First-principles data

Crystal  Space group  Case  Method  Remark  Result  experiment
CaGa<sub>2</sub>SiP<sub>4</sub>  I-42m, tetragonal  -  HISS+SOC  -  calculated band gap 1.76 eV  -
ordered Sc<sub>0.25</sub>Ga<sub>0.25</sub>Al<sub>0.5</sub>N  Pmm2, orthorhombic  -  PBEsol  -  formation energy -1.24 eV per atom  -
P  Amm2, orthorhombic  under biaxial strain of +1% in the (001) plane  rev-vdW-DF2  -  calculated smallest direct gap 0.969 eV  unstrained P (black phosphorus (orthorhombic), Cmce): band gap 0.33 eV (4.4 K, scanning tunneling spectroscopy)
KBeP  P6<sub>3</sub>/mmc, hexagonal  -  LMBJ  -  electron effective mass 0.50 electron masses  -
LaInZnSn  Pmmm, orthorhombic  -  r2SCAN+SOC  -  formation energy -0.47 eV per atom  -
BaMgCO3F2  P63/m  -  SevenNet-0 (machine-learned potential)  -  lowest optical phonon at the zone centre (negative if imaginary) 57.29 cm⁻¹  -
Cs<sub>2</sub>CuPbF<sub>6</sub>  Fm-3m, cubic  -  r2SCAN  -  density 6.021 g/cm³; mean distance to the nearest neighbour 2.310 Å; lattice constant a 8.953 Å; mean distance from the Cu site to its 6 nearest neighbours 2.046 Å  -
K<sub>2</sub>CsSbO<sub>4</sub>  I-4, tetragonal  -  PBEsol+D3  -  volume 21.6 Å³ per atom  -
Rh<sub>2</sub>CdAu<sub>3</sub>Zn<sub>6</sub>  I4mm, tetragonal  -  r2SCAN  -  density 11.91 g/cm³; mean distance to the nearest neighbour 2.653 Å; lattice constant a 4.295 Å; lattice constant c 19.67 Å; mean distance from Au to its 14 nearest neighbours 2.921 Å; mean distance from Cd to its 14 nearest neighbours 2.950 Å  -
ordered AgGaS<sub>0.5</sub>Te<sub>1.5</sub>  C2, monoclinic  under an applied pressure of 1.5 GPa  LDA  without LO-TO splitting  highest zone-center phonon 334 cm⁻¹  -
ordered Mg<sub>0.5</sub>Zn<sub>0.5</sub>S<sub>0.75</sub>Se<sub>0.25</sub>  P3m1, trigonal  -  LDA  -  volume 21.1 Å³ per atom  -
RbKMgGeO4  I-4  -  optPBE-vdW  -  elastic constant C33 56.23 GPa; elastic constant C44 24.15 GPa; highest zone-centre vibration of the computed cell 750.1 cm⁻¹; energy of mixing from K2MgGeO4 and Rb2MgGeO4 in the I-4 structure 11.05 meV/atom; Poisson's ratio (Hill average) 0.329; longitudinal speed of sound in a polycrystal 4.930 km/s  -
SrMoO<sub>4</sub>  C2/c, monoclinic  -  r2SCAN  -  mean distance from the Sr site to its 2 nearest neighbours 2.609 Å  -
CdZn3Te4  R3m  -  r2SCAN  -  calculated band gap 1.40 eV  -
NiAgCu<sub>3</sub>  R3m, rhombohedral  -  PBEsol  -  lowest optical phonon at the zone centre (negative if imaginary) 61.26 cm⁻¹  -
MgYScAu<sub>2</sub>  I-4m2, tetragonal  -  SevenNet-0 (machine-learned potential)  -  lowest optical phonon at the zone centre (negative if imaginary) 20.87 cm⁻¹  -